Q: What does PBE+D3 give for Cu$_{3}$Al(010) surface (space group P2$_{1}$/m) (8.1 Å thin film)?
A: The workfunction is 4.33 eV.

Task: estimate the PBEsol result for a (001) film of CdO (about 12 Å thick) (remark: doubtful).
Answer: workfunction 4.95 eV

Q: What does PBE give for HfTi$_{2}$(110) surface (space group C2/m) (11.5 Å thin film)?
A: The workfunction is 3.37 eV.

When VO2 (P21/c) is measured, the work function is 4.81 eV.
Q: What does RPBE give for rutile VO$_{2}$(001) surface (4.3 Å thin film)?
A: The workfunction is 4.82 eV.

Task: estimate the r2SCAN result for MoSi$_{2}$C$_{3}$(010) surface (space group Imm2) (4.8 Å thin film).
Answer: workfunction 5.39 eV

Q: What does PBEsol+D3(BJ) give for AgInSe$_{2}$(100) surface (space group P4/nmm) (5.9 Å thin film)?
A: The workfunction is 4.79 eV.

Task: estimate the PBE result for TaMoN$_{2}$(10-10) surface (space group P-3m1) (5.0 Å thin film).
Answer: workfunction 4.63 eV

Q: What does LDA give for the (010) surface of orthorhombic NiGe (space group Pnma) (5.1 Å film)?
A: The workfunction is 4.77 eV.

Task: estimate the PBEsol result for K$_{4}$ZnCSe(11-20) surface (space group R3m) (13.8 Å thin film) (remark: doubtful).
Answer: workfunction 1.57 eV

Task: estimate the r2SCAN result for the (11-20) surface of PdAu (space group R-3m) (9.9 Å film).
Answer: workfunction 5.04 eV

Task: estimate the r2SCAN result for HfWO$_{4}$(010) surface (space group Cmmm) (13.9 Å thin film).
Answer: workfunction 3.50 eV

In the lab, the (111) surface of Cu (Fm-3m) shows a work function of 4.88 eV (fcc, single crystal, (111) face).
Q: What does PW91 give for face-centered cubic Cu(111) surface (12.6 Å thin film)?
A: The workfunction is 4.80 eV.

Task: estimate the PBEsol result for IrCuGe$_{2}$(010) surface (space group Pnnm) (9.8 Å thin film).
Answer: workfunction 4.55 eV

Q: What does r2SCAN give for TiIrSi$_{2}$(010) surface (space group Pmc2$_{1}$) (9.3 Å thin film)?
A: The workfunction is 4.79 eV.

Q: What does r2SCAN give for TiMoC(100) surface (space group I-4m2) (8.5 Å thin film)?
A: The workfunction is 4.00 eV.

Q: What does PBE give for YRe$_{2}$(10-10) surface (space group P6$_{3}$/mmc) (4.7 Å thin film)?
A: The workfunction is 3.12 eV.

Task: estimate the PBEsol result for Ti$_{3}$Ag(111) surface (space group Pm-3m) (4.7 Å thin film).
Answer: workfunction 4.22 eV

Q: What does LDA give for a (100)-cut slab of CoAl (~8 Å thick, indexed on the ordered crystal's axes, outermost Al replaced by Si)?
A: The workfunction is 4.78 eV.

Q: What does r2SCAN give for the (010) surface of CoNiCu (space group Imm2) (3.6 Å film)?
A: The workfunction is 4.71 eV.

Task: estimate the PBE result for MnFePtCo(110) surface (space group P4mm) (8.2 Å thin film).
Answer: workfunction 4.74 eV

Task: estimate the PBE+D3(BJ) result for a 2D sheet of MoReS$_{4}$ (space group Pm) (2 monolayers).
Answer: workfunction 4.38 eV

Q: What does PBEsol give for monoclinic Nb$_{6}$C$_{5}$(110) surface (space group C2/m) (9.1 Å thin film)?
A: The workfunction is 2.82 eV.

Q: What does r2SCAN give for InSn(010) surface (space group Cmme) (9.3 Å thin film)?
A: The workfunction is 4.10 eV.

Q: What does vdW-DF give for Ag$_{2}$CuSn(100) surface (space group Pmn2$_{1}$) (6.9 Å thin film)?
A: The workfunction is 4.32 eV.

Task: estimate the PBE result for a 2D sheet of RuPd$_{4}$AlI$_{2}$ (space group I4/mmm) (2 monolayers).
Answer: workfunction 4.61 eV

Q: What does PBE give for W$_{6}$Mo(11-20) surface (space group R-3) (6.0 Å thin film)?
A: The workfunction is 4.45 eV.

Q: What does r2SCAN give for HfZrVN$_{3}$(11-20) surface (space group P3m1) (6.3 Å thin film) (remark: doubtful)?
A: The workfunction is 3.17 eV.

Measurements on the (111) surface of Ni (Fm-3m) find a work function of 5.36 eV (fcc, (111) face).
Q: What does r2SCAN give for gamma-Ni(111) surface (8.0 Å thin film)?
A: The workfunction is 4.93 eV.

Task: estimate the PBEsol result for the (10-10) surface of ZrTiN2 (space group R-3m) (4.5 Å film).
Answer: workfunction 3.48 eV

Task: estimate the PBEsol result for ScHfRu$_{2}$(110) surface (space group P4/mmm) (9.1 Å thin film).
Answer: workfunction 4.37 eV

Q: What does r2SCAN+rVV10 give for TaVN$_{2}$(100) surface (space group Imm2) (5.7 Å thin film)?
A: The workfunction is 4.47 eV.

Experimentally, TiN (Fm-3m) has a work function of 4.5 eV.
Q: What does PBE give for rocksalt TiN(110) surface (7.5 Å thin film)?
A: The workfunction is 3.05 eV.